Simulation summary

[r2SCAN+rVV10] tetragonal Ba2CuO2Cl2 (I4/mmm, no. 139): mean atomic volume = 19.6 Å^3/atom
[r2SCAN+U] tetragonal Sr2CuTeO6 (I4/m, no. 87): mean atomic volume = 12.6 Å^3/atom [lab value: volume = 12.49 Å³/atom (diffraction)]
[DFT-r2SCAN] orthorhombic Ir4Cu2B3 (Amm2, no. 38): mean atomic volume = 11.2 Å^3/atom
[DFT-HSE06] Mg3ZnTe4 (P-43m): mean atomic volume = 32.5 Å^3/atom
[DFT-r2SCAN] orthorhombic Mg3V2O8 (Cmce, no. 64): mean atomic volume = 11.0 Å^3/atom
[r2SCAN+rVV10] monoclinic ScGe3Te6 (P21/m, no. 11): mean atomic volume = 29.2 Å^3/atom
[DFT-r2SCAN] monoclinic CsNb3O8 (P21/m, no. 11): mean atomic volume = 16.7 Å^3/atom
[DFT-r2SCAN] Zr3Pt4 (R-3): mean atomic volume = 18.2 Å^3/atom
[DFT-HSE06] Mg10TiSnO8(BO3)4 (C2/m): mean atomic volume = 9.7 Å^3/atom
[DFT-r2SCAN] Sc12ZrAl3 (P-6m2): mean atomic volume = 22.6 Å^3/atom
[r2SCAN+rVV10] hexagonal BiNb3Te3 (P63/m, no. 176): mean atomic volume = 26.4 Å^3/atom
[r2SCAN+U] monoclinic Ti2WO6 (P21/c, no. 14): mean atomic volume = 10.9 Å^3/atom